Computed values

compound; space group; system; theory; mean atomic volume [Å^3/atom]; measured
Mg8S7Se; P3m1; -; SevenNet-l3i5 (machine-learned potential); 23.6; -
SnSi3O8; Cmmm; uniaxially strained by -1.2% along [100]; PBEsol; 8.8; -
K4ZnBiAs; R3m; -1% biaxial strain parallel to (10-10); r²SCAN; 40.0; -
Ta7WC6Si2; Cm; uniaxially strained by -0.8% along [001]; MACE-MPA-0 (machine-learned potential); 12.6; -
SrBaZr2O6; P4/mmm; -; PBEsol; 14.4; -
Ba2LaTaO6; P4/mmm; -; LAK; 17.1; -
LiInPb2O6; Pmm2; -; MACE-MPA-0 (machine-learned potential); 15.5; -
Cs2Sn4Cl5Br5; Cm; uniaxially strained by +1.2% along [100]; PBE; 36.2; -
MgZn2O3; Cmc21; Cmc21 order with 33% unlike pairs; SevenNet-l3i5+D3(BJ) (machine-learned potential); 12.1; -
GaAlAsSb; P3m1; -; PBE; 26.9; -
FeNiTe2; P-3m1; -2.4% biaxial strain parallel to (11-20); PBEsol; 16.7; -
Ga2In3AlN6; Amm2; -; r²SCAN; 11.0; -
Al3As2Sb; Imm2; -; PET-MAD-S 1.6+D3(BJ) (machine-learned potential); 24.6; -
MnP-type iron arsenide; -; -; rev-vdW-DF2; 13.3; volume 13.82 Å³/atom (diffraction)
MgZnO2; P4/mmm; -0.75% biaxial strain parallel to (001); LDA; 9.3; -
CuAu-ordered GaAlN2; -; -; PBE; 11.2; -
SbAlN2; Cm; -; PBEsol; 15.0; -
Zn6S5Se; P3m1; -; PET-OMat-S (machine-learned potential); 20.8; -
boron nitride (BN); F-43m; -; r²SCAN; 5.9; volume 5.91 Å³/atom (diffraction)
MnNi2; P-3m1; -; r²SCAN; 10.4; -
ScBN2; Pmmn; -; rev-vdW-DF2; 9.6; -
Sn2SSe; P4/mmm; uniaxially strained by +1.6% along [100]; SevenNet-0 (machine-learned potential); 26.5; -
In2GaAlAs4; Pm; +1.5% biaxial strain parallel to (100); SevenNet-l3i5 (machine-learned potential); 27.2; -
ScCu4In3O8; C2/m; -; MACE-MPA-0 (machine-learned potential); 14.1; -